DFT-HSE06 gives CaGe4O9 in C2 (biaxial ε∥ = +0.5%, (010) plane) a calculated band gap of 5.10 eV. v2-sregTM predicts that Ti3TaNb2GeSi2 in Imm2 has a calculated band gap of 0.00 eV. LAK predicts that Au4Ca5In in P4/mmm has a calculated band gap of 0.00 eV. optPBE-vdW gives Fe4Ga3Ge in R3 a calculated band gap of 0.00 eV. DFT (LDA) gives ordered Cs0.5K0.5GeAs in P3m1 a calculated band gap of 0.29 eV. HISS predicts that TiPd6Ge6 in P6/mmm has a calculated band gap of 0.00 eV. DFT-HSE06 predicts that cubic STO (under +1.5% shear between [001] and [110]) has a calculated band gap of 3.29 eV. Measurements on unstrained SrTiO3 (cubic perovskite, Pm-3m) find a band gap of 3.2 eV. evGW@r²SCAN gives BiLi3O4 in I-43m a calculated band gap of 3.95 eV. DFT-r2SCAN gives As3BIn4Sb2 in R3m a calculated band gap of 0.00 eV. optPBE-vdW gives Ir2Rh2Y3Zr in P4mm a calculated band gap of 0.00 eV. DFT-HSE06 predicts that Ba4NiPt in C2/m has a calculated band gap of 0.00 eV. DFT-HSE06 gives ordered Ba0.5Sr0.5Al2S2Se2 in C222 a calculated band gap of 4.38 eV. DFT-HSE06 gives H6NaRuSc in F-43m a calculated band gap of 3.91 eV. DFT-HSE06 gives double perovskite Ba2O6ScTa a calculated band gap of 4.67 eV. Measurements on it find a band gap of 4.66 eV (powder, diffuse reflectance). DFT-HSE06 gives CrO6Sn2 in P42/mnm ([110] axis strained by -2.4%, remaining dimensions unchanged) a calculated band gap of 2.24 eV. DFT-HSE06 predicts that RbSe2Ti in C2/c has a calculated band gap of 1.89 eV.